DFT results

Q: What does DFT-PBE give for AlB2-type magnesium diboride (P6/mmm)?
A: The bulk modulus B is 148 GPa.
Experimentally, it has a bulk modulus of 142.5 GPa (ceramic, resonant ultrasound spectroscopy).

Q: What does DFT-r2SCAN give for hexagonal osmium gallium boride Os₆GaB₃ (P-6m2) (no spin)?
A: The formation energy per atom is -0.1 eV/atom.